radium actinium protactinium oxide (Ra<sub>2</sub>AcPaO<sub>6</sub>) (No. 225) by r2SCAN meta-GGA → volume 20 Å³/atom
MgZn2-type ZrMn<sub>2</sub> by BEEF-vdW → volume 15 Å³/atom
lead mercury molybdenum oxide (PbHgMoO<sub>5</sub>) (No. 2) by r2SCAN meta-GGA → volume 17 Å³/atom
TiSb (P213) by DFT (PBEsol) → volume 19 Å³/atom [lab value: TiSb (P63/mmc): volume = 22.91 Å³/atom (diffraction)]
sodium osmium oxide (Na<sub>3</sub>OsO<sub>4</sub>) (No. 65) by r2SCAN meta-GGA → volume 12 Å³/atom
Eu<sub>2</sub>GeS<sub>4</sub> (No. 11) by r2SCAN+rVV10 → volume 24 Å³/atom [lab value: volume = 24.56 Å³/atom (diffraction)]
RaPdF4 (Cmc21) by r2SCAN meta-GGA → volume 17 Å³/atom
H<sub>4</sub>POBr (No. 1) by r2SCAN+D4 → volume 15 Å³/atom
Ba<sub>2</sub>PBr (No. 227) by r2SCAN+rVV10 → volume 37 Å³/atom
CsRu(PO<sub>4</sub>)<sub>2</sub> (No. 165) by r2SCAN meta-GGA → volume 16 Å³/atom
LiOH·H<sub>2</sub>O (No. 31) by optB86b-vdW → volume 7 Å³/atom [lab value: LiH3O2 (C2/m): volume = 7.59 Å³/atom (diffraction)]
GdThC<sub>2</sub>Br (No. 8) by r2SCAN+rVV10 → volume 20 Å³/atom